Simulation summary

| crystal | space group | system | experiment | functional | remark | result |
|---|---|---|---|---|---|---|
| SnSrP(100) surface | P4/nmm, no. 129 | 8.6 Å film | - | r2SCAN | - | electronic DOS in a window of about ±0.2 eV centered on the Fermi energy 0.331 states/eV per atom |
| In2AlPAs2 | Cm | - | - | PET-MAD-S 1.6+D3(BJ) (machine-learned potential) | without LO-TO splitting | top zone-centre optical mode 411 cm^-1 |
| NiZnTe₂(101̄0) surface | P3̄m1, no. 164 | 11.0 Å film | - | PBE | - | work function 4.7 eV |
| TaNbCo4 | P-3m1 | Zr substituting for Ta, 16.7% Zr | - | PBE | - | unit-cell edge length a 4.780 angstrom; c-axis lattice parameter 7.746 angstrom; average distance from the dopant site to its 16 nearest neighbors 2.852 angstrom; relative change in volume per atom 0.776 % |
| Au(311) surface | Fm3̄m, no. 225 | 8.6 Å film | Au (Fm-3m): mean surface energy 1.35 J/m² (solid-vapor) | PET-OMat-S (machine-learned potential) | - | surface energy σ 0.8 J m-2 |
| AuNi | C2/m, no. 12 | - | - | PBEsol | - | electronic DOS in a window of about ±0.2 eV centered on the Fermi energy 1.214 states/eV per atom; Fermi-surface average of vF 2.278 10⁵ m/s; DOS spin polarization near EF -61.32 %; largest local magnetic moment (spin contribution) 0.411 Bohr magnetons |
| Zr5CN4 | R-3m | neutral Zr vacancy (site 3 of 3), 30-atom cell, from the pure elements | - | PBE | doubtful: it includes the strain energy of another functional's geometry | E_form 5.2 eV |
| Hg₃Ca₃As₂P | P6̄, no. 174 | - | - | PBE+D3(BJ) | - | calculated bandgap energy 0.0 eV |
| L12 TiCo3 | Pm-3m | - | a = 3.571 Å (diffraction) | PBEsol | - | unit-cell edge length a 3.546 angstrom; ρ 8.368 g/cm^3; average nearest-neighbor distance 2.507 angstrom; shortest interatomic contact 2.507 angstrom |
| LiAg2Br3 | Cmmm | - | - | WC | without LO-TO splitting | top zone-centre optical mode 215 cm^-1 |
| Pd₃RhCoFe₅ | P4mm, no. 99 | - | - | PW91 | - | net magnetization 1.8 Bohr magnetons per atom |
| GaScAl₂O₆ | Cm, no. 8 | - | - | PBEsol | doubtful: it includes the strain energy of another functional's geometry | E_form -2.8 eV/atom |
| Cr₅Te₃S₅ | Cm, no. 8 | - | - | PBEsol | - | calculated bandgap energy 0.0 eV |
| GaAlO3 | R-3 | (10-11) surface, 16.1 Å film | - | PBEsol | - | ionization potential 7.1 eV |
| SrAuSi3 | I4mm | - | - | r2SCAN | - | volume per atom 19 Å³/atom |
| PbZrGeSiO₈ | I4̄, no. 82 | - | - | PBEsol | - | E_form -2.2 eV/atom |